Simulation summary

r2SCAN+D3(BJ) run on AlSe (aluminium monoselenide) (R3m) finished: ΔE_f = -0.81 eV atom⁻¹
r2SCAN meta-GGA run on Zr2CuAs4 (P-4m2) (remark: without LO-TO splitting) finished: highest phonon wavenumber at q = 0 (without LO–TO splitting) = 229 cm-1
DFT (PBEsol) run on stannite-type Cu2HgSiTe4 finished: ΔE_f = -0.08 eV atom⁻¹
DFT (PBEsol) run on Nb2Ti2CN3 (P2/m) finished: compression modulus = 308 GPa
r2SCAN meta-GGA run on TeAsCl (P3m1) finished: theoretical lowest direct band-gap energy E_dir = 1.450 eV
rev-vdW-DF2 run on TiRhPdCu (Pmmm) finished: theoretical E_g = 0.00 eV
r2SCAN meta-GGA run on MnCo4Pd (P2/m) finished: ΔE_f = -0.03 eV atom⁻¹
HSE06 hybrid DFT run on Pt3Cu2Ge (Cmmm) finished: theoretical E_g = 0.00 eV
r2SCAN+D3(BJ) run on Sb2Se2Te (R-3m), uniaxially strained by -3% along [0001] finished: theoretical lowest direct band-gap energy E_dir = 0.411 eV
r2SCAN meta-GGA run on Sc2B2O4SeS (Cm) finished: static dielectric constant κ = 14.4
r2SCAN meta-GGA run on SrCd5Se6 (C2/m) finished: theoretical E_g = 0.98 eV
r2SCAN+D3(BJ) run on Bi2AsP5S12 (Pm) finished: average bond length from As to its 3 closest atoms = 2.454 Å, average bond length from P to its 3 closest atoms = 2.254 Å
SevenNet-0 (machine-learned potential) run on K2Cd2OSe2 (C2/m), -3% (010) biaxial strain finished: lowest zone-center optical phonon frequency (negative if imaginary) = 58.19 cm-1
GW (G0W0 from r2SCAN) run on AlSb (aluminium antimonide) (F-43m), +1.5% shear, axes [110] and [001] finished: theoretical E_g = 1.84 eV; vs experimental value: unstrained AlSb (F-43m): band gap 1.6 eV (300 K)
r2SCAN+rVV10 run on CrCuTe4 (P2/m), +3% biaxial strain in the (100) plane finished: theoretical E_g = 0.00 eV
DFT (PBEsol) run on CaY2Ag2Au (I4mm) finished: average volume per atom = 23.1 Å³/atom
optB88-vdW run on VCrNi8 (P4/m) finished: electronic density of states near the Fermi level (within about 0.2 eV) = 1.331 states/eV per atom
DD-RSH-CAM run on CsYS2 (R-3m) finished: theoretical E_g = 3.70 eV
MACE-MPA-0 (machine-learned potential) run on Mn2CoAl (F-43m), uniaxially strained by +0.5% along [001] (remark: without LO-TO splitting) finished: highest phonon wavenumber at q = 0 (without LO–TO splitting) = 277 cm-1
DFT (PBEsol) run on La2CN2O2 (P-3m1) finished: C33 = 175.2 GPa, C44 = 8.45 GPa, ν_VRH = 0.399
HSE06 hybrid DFT run on Al4PAsSb2 (R3m) finished: average volume per atom = 25.4 Å³/atom
DFT-LDA run on Ga2AlPSb2 (I-4m2), lattice parameters set to Ga2AlAsSb2 values finished: electronic density of states near the Fermi level (within about 0.2 eV) = 0.381 states/eV per atom
r2SCAN meta-GGA run on IrCuMg4 (P4/mmm) finished: intrinsic resistivity at 300 K = 6.6 μΩ cm
DFT (PBEsol) run on BaZnO2 (barium zinc oxide) (Cmcm), (010) plane strained biaxially by +2%, remaining dimensions unchanged finished: strain energy = 8.116 meV per atom, average in-plane normal stress (+ tensile, − compressive) = 4.111 GPa
DFT (PBEsol) run on RbRhO2 (R-3m) finished: compression modulus = 128 GPa
DFT (PBEsol) run on LiSr2AuO4 (P4/mmm) finished: average volume per atom = 13.7 Å³/atom
LDA (VWN) run on AlSnCu (Ima2) finished: electronic density of states near the Fermi level (within about 0.4 eV) = 0.335 states/eV per atom
r2SCAN meta-GGA run on Ti2VAlC2 (P3m1), lattice parameters set to Ti2NbAlC2 values (remark: doubtful) finished: phonon-limited basal-plane resistivity at 300 K = 31.19 μΩ cm, phonon contribution to the c-axis resistivity at 300 K = 152.1 μΩ cm, λ = 0.178, 300 K electron mean free path = 9.047 nm
r2SCAN0 run on Cu2InGaTe4 (I-42m) finished: theoretical E_g = 1.59 eV; vs experimental value: Cu2InGaTe4 (alloy, I-42d): band gap 1.27 eV (film, optical absorption)
PET-OMat-S (machine-learned potential) run on CdLaAuGa (F-43m) (remark: without LO-TO splitting) finished: highest phonon wavenumber at q = 0 (without LO–TO splitting) = 134 cm-1
r2SCAN meta-GGA run on TaZrMo4 (F-43m), lattice parameters set to HfZrMo4 values (remark: without LO-TO splitting) finished: highest phonon wavenumber at q = 0 (without LO–TO splitting) = 329 cm-1
HSE06 hybrid DFT run on Ir2CoCuAl4 (C222) finished: electronic density of states near the Fermi level (within about 0.2 eV) = 0.099 states/eV per atom, DOS spin polarization near E_F = -66.31 %, max. atomic spin moment m_s = 1.838 μ_B